Computed values

| Formula | Symmetry | Case | Theory | Remark | Result | measured |
|---|---|---|---|---|---|---|
| W2NbB2 | P4/mbm | - | SevenNet-0 (machine-learned potential) | - | c44 91.77 GPa; VRH Poisson's ratio 0.382; longitudinal sound velocity vl (polycrystalline) 5.442 km s⁻¹; vt (polycrystal) 2.379 km s⁻¹; Debye temperature from elastic constants 348.6 K | - |
| Ba2MgAu | P3m1 | - | DFT (PBEsol) | - | ρλ perpendicular to the c-axis 21.47 10⁻¹⁶ Ω m²; (ρλ)_c 19.72 10⁻¹⁶ Ω m²; VRH Poisson's ratio 0.303; longitudinal sound velocity vl (polycrystalline) 2.126 km s⁻¹; vt (polycrystal) 1.131 km s⁻¹; Debye temperature from elastic constants 108.9 K | - |
| AuP2 | P21/c | - | PET-MAD-S 1.6 (machine-learned potential) | - | bulk modulus B 82 GPa | - |
| Ta4W3 | P6/mmm | - | DFT (PBEsol) | - | ρ(300 K) 29.8 μΩ cm | - |
| Ti2W5 | R-3m | - | DFT (PBEsol) | - | near-Fermi-level density of states (DOS, window half-width ≈ 0.2 eV) 0.875 states/eV per atom; Hill shear modulus 87.71 GPa; VRH-averaged elastic modulus E 235.4 GPa; c11 356.5 GPa; c12 207.9 GPa; c13 177.5 GPa | - |
| Ga2AlAs3 | C2221 | - | DFT-LDA | - | min. optical phonon freq. at Γ (imag. as negative) 72.99 cm-1 | - |
| Li3VSe2Te2 | Cmm2 | - | DFT (PBEsol) | - | bulk modulus B 9 GPa | - |
| Sc6Co3IrSn2 | I4mm | - | r2SCAN meta-GGA | doubtful: it relaxed to a cell whose proportions differ from the given one's by over 8% | total magnetic moment per atom 0.24 μB per atom | - |
| Zr2TaC2 | C2/c | - | WC | doubtful: it includes the strain energy of another functional's geometry | ΔEf -0.78 eV atom⁻¹ | - |
| Ca3SSe2 | P-3m1 | on the lattice of Sr3SSe2 | HSE06 hybrid DFT | - | calculated minimum direct band gap 3.511 eV | - |
| HfSe2 | R-3m | at 0.5 GPa | r2SCAN+D3(BJ) | - | calculated minimum direct band gap 1.745 eV | HfSe2 (1T, P-3m1) at ambient pressure: smallest direct gap 2.02 eV (reflectivity) |
| MgTaRuIr | F-43m | - | PET-OMAD-S (machine-learned potential) | - | bulk modulus B 219 GPa | - |
| TaTiSi2C4 | P3m1 | - | HSEsol | - | bulk modulus B 215 GPa | - |
| MgCdPbZnSe4 | I-4 | +1% uniaxial strain along [110] | HSE12s | - | calculated band-gap energy 1.90 eV | - |
| SrAl | Cmcm | - | r2SCAN meta-GGA | - | ΔEf -0.22 eV atom⁻¹ | - |
| TiPt4Al | Cmmm | +2% biaxial strain in the (001) plane | HSE06 hybrid DFT | - | min. optical phonon freq. at Γ (imag. as negative) 54.93 cm-1 | - |
| HfNbC2 | P-6m2 | - | DFT (PBEsol) | - | bulk modulus B 221 GPa | - |
| Cs2SrZn2S4 | C2/m | - | WC | - | ΔEf -1.43 eV atom⁻¹ | - |
| Ba2SrAl2As4 | C2/m | - | HLE17 | - | effective mass of electrons 0.37 m_0 | - |
| cubic BaTiO3 | Pm-3m | - | HSE06 hybrid DFT | - | highest Γ-point phonon frequency of the simulation cell 771.3 cm-1 | - |
| K2RuClBr5 | I4mm | - | PBEsol+SOC | - | calculated band-gap energy 0.00 eV | - |
| t-HfO2 | - | +3% uniaxial strain along [001] | DFT (PBEsol) | - | average volume per atom 11.0 A^3/atom | unstrained HfO2 (P21/c): volume 11.53 Å³/atom (diffraction) |
| ordered Ga0.2In0.8N | Imm2 | - | r2SCAN meta-GGA | - | ΔEf -0.17 eV atom⁻¹ | - |
| La2Ni8PtSi | Immm | - | DFT-LDA | - | near-Fermi-level density of states (DOS, window half-width ≈ 0.4 eV) 0.859 states/eV per atom | - |
| HfZrSnS6 | Cm | - | r2SCAN+rVV10+SOC | - | calculated band-gap energy 0.98 eV | - |
| ZnBr2 | P-3m1 | - | rVV10 | - | average volume per atom 25.7 A^3/atom | ZnBr2 (I41/acd): volume 29.42 Å³/atom (diffraction) |
| CSe2 | Cmce | at 3 GPa | PET-OMAD-S+D3(BJ) (machine-learned potential) | doubtful: it relaxed to a cell whose proportions differ from the given one's by over 8% | min. optical phonon freq. at Γ (imag. as negative) 53.81 cm-1 | - |
| ordered Mg0.5Hg0.5S | P-4m2 | - | GW (G0W0 from r2SCAN) | - | calculated minimum direct band gap 2.312 eV | - |
| Ba2LaRuO6 | P-1 | - | MS-B86bl | not the ground state | calculated band-gap energy 0.70 eV | - |
| GeSb2Se4 | R-3m | -2.25% uniaxial strain along [0001] | r2SCAN+rVV10 | - | lattice parameter along the a axis 4.026 angstrom; unit cell dimension c 37.90 angstrom; D_calc 5.919 g/cc; average nearest-neighbor distance 2.793 angstrom; minimum first-shell coordination distance d_min of Se 2.784 angstrom; largest Se–ligand distance in the first coordination shell 2.989 angstrom | - |
| Ag2HfBr4Cl2 | C2/m | - | HSE06+D3 | - | highest Γ-point phonon frequency of the simulation cell 294.4 cm-1; ΔE_mix vs. P-31m Ag2HfCl6 and P-31m Ag2HfBr6 -3.428 meV atom⁻¹ | - |
| La2Cu3Ge | Pmm2 | - | PET-MAD-S 1.6 (machine-learned potential) | - | Hill shear modulus 21.44 GPa; VRH-averaged elastic modulus E 58.76 GPa; VRH Poisson's ratio 0.370; longitudinal sound velocity vl (polycrystalline) 3.865 km s⁻¹; vt (polycrystal) 1.754 km s⁻¹; Debye temperature from elastic constants 211.8 K | - |